Simulation summary

With r2SCAN, we obtain for KRbTl2O2 in Cm a V/N of 24.7 Å^3/atom.
With r2SCAN, we obtain for In3AlAs2P2 in P3m1 (remark: without LO-TO splitting) a highest optical phonon frequency at Γ of 364 cm-1.
With WC, we obtain for ordered Sc0.5Al0.5N in C2/m (+2% uniaxial deformation along [100]) a V/N of 10.0 Å^3/atom.
With PBEsol, we obtain for ZrTiAg in I4mm (uniaxial ε_[100] = +2%, ε⊥ = 0) a lowest ω_opt(Γ) (< 0 if imaginary) of 121.2 cm-1.
With PBEsol, we obtain for NbNiSn in F-43m a K0 of 159 GPa.
Calculations on In4PAsSb2 in P-4m2 with HSE06 yield a computed VBM–CBM gap of 0.26 eV.
With PBEsol+D3(BJ), we obtain for ordered Sr0.8Ba0.2O in I4/mmm a ΔEf of -3.13 eV/atom.
Calculations on AlB2N3 in I-4m2 (+1% (001) biaxial strain, out-of-plane dimension fixed) with GLLB-SC yield a computed VBM–CBM gap of 5.49 eV.
With HSE06, we obtain for ScZrAl in I4mm (remark: without LO-TO splitting) a highest optical phonon frequency at Γ of 283 cm-1.
Calculations on Ba2Pd3P in Pmm2 with PBEsol yield an intrinsic resistivity at 300 K of 72.5 μΩ cm.
With HSE06, we obtain for In3GaPAs3 in Amm2 a computed VBM–CBM gap of 0.42 eV.
With mBEEF, we obtain for HfRhPdZn in I-4m2 (constrained to the HfRhNiZn lattice) a DOS near EF (about ±0.2 eV) of 0.268 states/eV per atom and an average electron speed at the Fermi level of 7.242 10⁵ m/s.
Calculations on IrPdO2 in R-3m with r2SCAN+rVV10 yield a DOS near EF (about ±0.2 eV) of 0.207 states/eV per atom and an average electron speed at the Fermi level of 4.360 10⁵ m/s.
Calculations on VSi3C4 in Cm with HSE06 yield a max. atomic spin moment ms of 0.916 μB.
With r2SCAN, we obtain for BaPdP2 in Cmcm a ΔEf of -0.88 eV/atom.
Calculations on Ta3Mo5 in Cmmm with PBEsol yield a lowest ω_opt(Γ) (< 0 if imaginary) of 143.5 cm-1, an electron-phonon coupling parameter of 0.236 and a conduction-electron mean free path at room temperature of 18.41 nm.
Calculations on In5GaAs3Sb3 in P3m1 with PBEsol yield a V/N of 30.4 Å^3/atom.
With PBEsol, we obtain for Ti4Cr4C3N in I4mm a ΔEf of -0.79 eV/atom.
Calculations on B-type Sc2O3 in C2/m (-1.5% uniaxial strain along [001]) with r2SCAN yield a lowest ω_opt(Γ) (< 0 if imaginary) of 122.9 cm-1, a mean electronic dielectric constant ε∞ of 4.626 and a long-wavelength index of refraction (isotropic average) of 2.151. As measured, unstrained Sc2O3 (Ia-3) has an electronic permittivity of 4 (from n squared) and a refractive index of 1.994 (at 589 nm).
Calculations on MoMn5 in C2/m with PET-OMat-S (machine-learned potential) yield a ΔEf of 0.09 eV/atom.
Calculations on Cs2NaGaF6 in Fm-3m with HSE06 yield a computed direct band gap of 8.412 eV.
Calculations on arsenopyrite-type FeAsSe with HSE06 yield a lowest ω_opt(Γ) (< 0 if imaginary) of 128.3 cm-1.
With HSE06, we obtain for spinel Sc2MgSe4 in Fd-3m a computed direct band gap of 2.046 eV. Experimentally, it has a band gap of 2.3 eV (powder, optical absorption).
With PBEsol, we obtain for BeCdSeTe in Pmm2 (+1.5% uniaxial deformation along [001]) a strain energy of 0.880 meV/atom and a uniaxial stress (tension positive) of 0.782 GPa.